Crystal, Space group, System, expt., Method, Remark, Result
rock-salt LaP, Fm-3m, at 8 GPa, -, PBE+rVV10L, doubtful, electronic DOS in a window of about ±0.2 eV centered on the Fermi energy 0.126 states/eV per atom
AlB2-type TaB2, P6/mmm, +3.6% shear strain between [1-100] and [0001], -, WC, -, electronic DOS in a window of about ±0.2 eV centered on the Fermi energy 0.318 states/eV per atom; average v_F 8.850 10⁵ m/s
Sr₂PdSe₃, No. 71, -, -, DFT (LDA), -, electronic DOS in a window of about ±0.2 eV centered on the Fermi energy 0.519 states/eV per atom
VZrTiN3, I4mm, on the lattice of HfZrTiN3, -, DFT (LDA), -, electronic DOS in a window of about ±0.2 eV centered on the Fermi energy 0.627 states/eV per atom; largest local magnetic moment (spin contribution) 0.025 μB
ScAuGe, No. 186, under an applied pressure of 5 GPa, -, DFT-r2SCAN, doubtful, electronic DOS in a window of about ±0.2 eV centered on the Fermi energy 0.139 states/eV per atom
Ti₂VC₃, No. 139, -, -, DFT-PBE, -, electronic DOS in a window of about ±0.2 eV centered on the Fermi energy 0.350 states/eV per atom
WMo₂, No. 139, -, -, PBEsol+SOC, -, electronic DOS in a window of about ±0.2 eV centered on the Fermi energy 0.558 states/eV per atom; average v_F 7.161 10⁵ m/s
hcp Y, No. 194, under an applied pressure of 1.5 GPa, -, DFT-r2SCAN, -, "electronic DOS in a window of about ±0.2 eV centered on the Fermi energy 1.816 states/eV per atom; average v_F 2.903 10⁵ m/s; polarization-averaged intraband plasma energy 4.064 eV; ħω_p,ab 3.336 eV; c-axis Drude plasma frequency 5.225 eV; direction-averaged ρλ 10.50 10⁻¹⁶ Ω m²"
ZrMoC₂, No. 187, -, -, DFT-r2SCAN, -, "electronic DOS in a window of about ±0.2 eV centered on the Fermi energy 0.149 states/eV per atom; polarization-averaged intraband plasma energy 3.068 eV; ħω_p,ab 2.606 eV; c-axis Drude plasma frequency 3.828 eV; direction-averaged ρλ 29.23 10⁻¹⁶ Ω m²; basal-plane resistivity scaling figure of merit (ρ_0λ) 40.70 10⁻¹⁶ Ω m²"
body-centered cubic V, -, under uniaxial strain of +0.5% in the [001] direction, "unstrained V (Im-3m): plasma energy = 5.16 eV (Drude fit by eye to infrared optical constants), plasma energy = 4.92 eV (from infrared Drude fit, optical)", DFT-PBE, -, "electronic DOS in a window of about ±0.2 eV centered on the Fermi energy 1.800 states/eV per atom; average v_F 3.888 10⁵ m/s; polarization-averaged intraband plasma energy 8.041 eV; ħω_p,ab 8.060 eV; c-axis Drude plasma frequency 8.002 eV; direction-averaged ρλ 3.510 10⁻¹⁶ Ω m²"
Zr2HfC, P63/mmc, -, -, RPBE, -, electronic DOS in a window of about ±0.2 eV centered on the Fermi energy 0.518 states/eV per atom
HfTaVC2, R3m, -, -, DFT-PBEsol, -, "electronic DOS in a window of about ±0.2 eV centered on the Fermi energy 0.401 states/eV per atom; polarization-averaged intraband plasma energy 2.648 eV; ħω_p,ab 2.670 eV; c-axis Drude plasma frequency 2.606 eV; direction-averaged ρλ 20.23 10⁻¹⁶ Ω m²; basal-plane resistivity scaling figure of merit (ρ_0λ) 19.41 10⁻¹⁶ Ω m²"
RuCoSi₂, No. 123, -, -, DFT-PBEsol, -, electronic DOS in a window of about ±0.2 eV centered on the Fermi energy 0.457 states/eV per atom; average v_F 3.869 10⁵ m/s; polycrystalline shear modulus in the Voigt-Reuss-Hill approximation 89.83 GPa; Hill-averaged Young's modulus 241.2 GPa; single-crystal elastic constant C11 392.7 GPa; single-crystal elastic constant C12 203.7 GPa
alpha-Ca, -, "biaxial ε_∥ = -1.5%, (001) plane", -, PBE+D3(BJ), -, "electronic DOS in a window of about ±0.2 eV centered on the Fermi energy 1.265 states/eV per atom; average v_F 3.545 10⁵ m/s; polarization-averaged intraband plasma energy 3.893 eV; ħω_p,ab 3.918 eV; c-axis Drude plasma frequency 3.842 eV; direction-averaged ρλ 12.45 10⁻¹⁶ Ω m²"
rocksalt HfN, No. 225, under an applied pressure of 3 GPa, "HfN (Fm-3m): plasma energy = 8.09 eV (film, 295 K, Drude-Lorentz fit to published optical spectra)", DFT-r2SCAN, -, electronic DOS in a window of about ±0.2 eV centered on the Fermi energy 0.296 states/eV per atom; average v_F 11.16 10⁵ m/s; polarization-averaged intraband plasma energy 9.419 eV; direction-averaged ρλ 6.535 10⁻¹⁶ Ω m²
Ti₂CN, No. 166, -, -, DFT-PBEsol, -, "electronic DOS in a window of about ±0.2 eV centered on the Fermi energy 0.324 states/eV per atom; average v_F 6.124 10⁵ m/s; polarization-averaged intraband plasma energy 6.293 eV; ħω_p,ab 6.333 eV; c-axis Drude plasma frequency 6.212 eV; direction-averaged ρλ 8.489 10⁻¹⁶ Ω m²"